First-principles data

Crystal, Symmetry, Case, expt., Method, Computed smallest direct gap [eV]
Mg2ZnO3, P-6m2, -, -, HSE06@PBE, 4.269
GeSi2O6, C222, -, -, HSE06@PBE, 6.455
In6P5As, Cm, -1% uniaxial strain parallel to [001], -, HSE06@PBE, 1.175
ordered Ga0.75Al0.25N, Pm, -, "Ga0.75Al0.25N (alloy, P63mc): band gap = 3.95 eV (film, 106 nm, 300 K, spectroscopic ellipsometry)", PBE+D3, 2.310
TaNbO5, Pmn21, "(001) biaxial strain, ε = -3%", -, optB88-vdW, 2.659
TiSiC2, Cm, "(001) biaxial strain, ε = -1.6%", -, HSEsol, 1.705
SnZnSi2O6, C2/c, -, -, PBEsol, 3.264
gallium(III) antimonide (GaSb), -, -, "band gap = 0.68 eV (zinc-blende, direct)", MS2, 0.369
InGaSe2, P-6m2, -, -, PBE0@PBE, 1.740
ScCu3In2O6, C2/m, "+2.4% equibiaxial strain in (001), other strain components zero", -, vdW-DF-cx, 1.080
ordered Mg0.2Hg0.6Zn0.2Te, Cm, lattice parameters set to MgCd3ZnTe5 values, -, r2SCAN, 0.534
zinc silicon nitride (ZnSiN2), P3m1, +2% uniaxial strain parallel to [0001], -, HSE06, 1.771